Q: What does r2SCAN meta-GGA give for Heusler FeCo2Ge ([111] axis strained uniaxially by -0.8%)?
A: The DOS within ~0.2 eV of E_F is 0.154 states/eV per atom, the avg. Fermi velocity v_F is 9.818 10⁵ m/s, the spin polarization near E_F is 95.65 %, the largest local spin magnetic moment μ_spin is 3.141 Bohr magnetons, the elastic strain energy is 0.784 meV atom⁻¹ and the uniaxial stress (tension positive) is -2.757 GPa.

Task: estimate the r2SCAN meta-GGA result for Pd2Cd5Cu (space group Cmmm).
Answer: formation energy per atom -0.21 eV per atom

Task: estimate the rigid-ion Morse (force field) result for TiGeSi2O8 (space group Immm).
Answer: volume 9.1 A^3/atom

Q: What does r2SCAN meta-GGA give for In3Al2Sb2As3 (space group R3m) (+2% uniaxial strain along [1-100], other dimensions held)?
A: The ⟨d_NN⟩ is 2.609 Å, the minimum first-shell coordination distance d_min of Sb is 2.669 Å and the first-shell Sb bond distance (max.) is 2.847 Å.

Task: estimate the HSE06 hybrid DFT result for GeS2 (space group P3121) (under biaxial strain of +0.75% in the (0001) plane) (remark: without LO-TO splitting).
Answer: ω_max(Γ) 419 cm-1

Q: What does HSE06+D3(BJ) give for ordered Hf0.75Zr0.25S0.5SeTe0.5 (space group Cm)?
A: The volume is 24.6 A^3/atom.

Task: estimate the PET-OMAD-S (machine-learned potential) result for CsK2InCl4 (space group P2/m).
Answer: volume 33.1 A^3/atom

Q: What does SG4 give for Ti2ZnN (space group P63/mmc)?
A: The volume is 12.8 A^3/atom.

Task: estimate the MS0 result for NbRh3 (space group Pm-3m) (-1% biaxial strain in the (111) plane).
Answer: volume 14.1 A^3/atom
As measured, unstrained NbRh3 (Pm-3m) has a volume of 14.34 Å³/atom (diffraction).

Task: estimate the DFT (PBEsol) result for BeCd2STe2 (space group Cm) (remark: doubtful).
Answer: static relative permittivity 11.0

Task: estimate the optPBE-vdW result for NiSn4 (space group Fmmm).
Answer: calculated E_g 0.00 eV

Task: estimate the r2SCAN meta-GGA result for CrAgSe4 (space group P2/m).
Answer: DOS within ~0.4 eV of E_F 0.249 states/eV per atom, highest Gamma-point phonon wavenumber of the calculated cell 274.9 cm-1 and largest local spin magnetic moment μ_spin 2.933 Bohr magnetons